DFT results

AgAuAlGaSe4 (I-4) / r2SCAN+rVV10 / V/N 24.2 A^3/atom
BaSn2S3 (P-3m1) / PET-MAD-S 1.6 (machine-learned potential) / elastic constant C44 38.42 GPa / Poisson's ratio νH in the Hill approximation 0.271 / polycrystalline longitudinal sound velocity 4.174 km/s / transverse acoustic velocity vT in polycrystalline form 2.339 km/s / ΘD (elastic) 256.9 K
monoclinic HfVSi2O7 (C2) / DFT-PBEsol / ΔEf -2.78 eV per atom
trigonal AlSCl (P3m1) / HSE06+D3 / calculated band-gap energy 4.97 eV
rhombohedral Ti3Cr2 (R-3m) / DFT-PBEsol / bulk modulus 160 GPa
monoclinic Mn5Mo (C2/m) / DFT (r2SCAN) (remark: doubtful) / ΔEf 0.11 eV per atom
rhombohedral SrMgO2 (R-3m) / DFT-PBEsol / calculated band-gap energy 3.60 eV
rhombohedral Ta2Fe3Mn (R-3m) / DFT (r2SCAN) / V/N 13.4 A^3/atom
SrMg2N2 (P-3m1) / DFT (r2SCAN) / cell length a 3.610 Å / lattice constant c 6.348 Å / mass per unit volume 3.806 g/cm3 / avg. NN distance rNN 2.276 Å; vs experiment: a = 3.622, c = 6.359 Å
tetragonal ZnNbPt2 (P4/mmm), using the MgNbPt2 cell parameters / DFT (LDA) (remark: without LO-TO splitting) / highest Γ-point phonon frequency 220 cm-1
tetragonal AgPt (P4/mmm), (1,1) superlattice / DFT (r2SCAN) / phonon contribution to the basal-plane electrical resistivity at room temperature 6.073 μΩ·cm / phonon-limited resistivity along the c axis at room temperature 10.12 μΩ·cm / electron-phonon coupling constant λ 0.342 / electron mean free path (EMFP) at room temperature 17.01 nm
hexagonal Zn2CoSn (P63/mmc) / MACE-MPA-0 (machine-learned potential) / elastic constant C44 31.31 GPa / Poisson's ratio νH in the Hill approximation 0.354 / polycrystalline longitudinal sound velocity 4.351 km/s / transverse acoustic velocity vT in polycrystalline form 2.066 km/s / ΘD (elastic) 276.5 K
orthorhombic Pt2InZn (Pmmm) / hybrid DFT (HSE06) / density of electronic states g(E) within roughly 0.2 eV on either side of the Fermi level 0.189 states/eV per atom
rhombohedral TaTiMoP3 (R3) / DFT-PBEsol (remark: without LO-TO splitting) / highest Γ-point phonon frequency 400 cm-1
Zr4AlGa (I422) / hybrid DFT (HSE06) / calculated band-gap energy 0.00 eV
Sc6InAlN8 (R3m) / DFT (r2SCAN) / ΔEf -1.77 eV per atom
monoclinic Ba2Sr2AsSbI2 (P2/m) / DFT (r2SCAN) / lowest optical-branch frequency at the BZ center (negative for an imaginary mode) 23.62 cm-1
Ba6Se3TeS2 (C2/m) / WC (remark: doubtful: it includes the strain energy of another functional's geometry) / ΔH_mix relative to Ba2SeTe (P4/mmm) and Ba2SeS (P4/mmm) 0.053 meV/atom
hexagonal CaMg6Y (P-6m2) / DFT-PBEsol / intrinsic resistivity at 300 K 25.0 μΩ·cm
anti-CdI2-type Ti2O / hybrid DFT (HSE06) (remark: without LO-TO splitting) / highest Γ-point phonon frequency 505 cm-1
Zr8Sn3Ge (P422) / r2SCAN+rVV10 / V/N 22.0 A^3/atom
cubic Y6AlGaC2 (Fm-3m) / DFT-PBEsol / bulk modulus 83 GPa
C54 TiGe2 (Fddd) / r2SCAN+SOC / V/N 15.8 A^3/atom; vs experiment: volume = 15.97 Å³/atom (diffraction)
rhombohedral Sn2Pb2SSe3 (R3m) / hybrid DFT (HSE06) / calculated band-gap energy 0.39 eV
monoclinic PbSb2O6 (C2/m) / hybrid DFT (HSE06) / bulk modulus 92 GPa
TaSi3Ge4 (R3m) / PET-OMAD-S (machine-learned potential) (remark: without LO-TO splitting) / highest Γ-point phonon frequency 396 cm-1
trigonal LiTlRuH6 (P312) / PET-OMat-S (machine-learned potential) / elastic constant C44 3.11 GPa / Poisson's ratio νH in the Hill approximation 0.363
FrRb2TaO4 (I-42m) / MS1 (remark: doubtful) / hole effective mass mh* harmonically averaged over directions 3.407 m₀
rhombohedral K3Ag3Sb2 (R-3m) / HLE16 / calculated band-gap energy 2.23 eV
rhombohedral BaPt2Ni (R-3m) / DFT (r2SCAN) / phonon contribution to the basal-plane electrical resistivity at room temperature 8.288 μΩ·cm / phonon-limited resistivity along the c axis at room temperature 120.2 μΩ·cm / electron-phonon coupling constant λ 0.289 / electron mean free path (EMFP) at room temperature 11.34 nm
hexagonal RbLaO2 (P63/mmc) / DFT (LDA) / average high-frequency dielectric constant 3.848 / directionally averaged long-wavelength refractive index 1.962 / linear birefringence (e-ray index minus o-ray index) -0.152
orthorhombic NbVW (Imma) / hybrid DFT (HSE06) / ΘD (elastic) 388.2 K